DFT results

1. orthorhombic Ag$_8$La$_2$SrBa (Immm, no. 71): WC calculated energy gap 0.00 eV
2. orthorhombic CsHO (Cmc2$_1$, no. 36), under biaxial strain of +1.5% in the (001) plane: evGW0@r2SCAN calculated energy gap 6.43 eV
3. hexagonal Mn$_2$N (P6$_3$/mmc, no. 194), +3.6% biaxial strain in (0001), no Poisson relaxation: PBEsol calculated energy gap 0.00 eV
4. rutile-type SiO$_2$, uniaxial [100] strain of -3%, laterally clamped: PBEsol calculated energy gap 5.84 eV [experiment: unstrained SiO2 (P42/mnm): optical gap = 8.75 eV (single crystal, 290 K, optical absorption threshold)]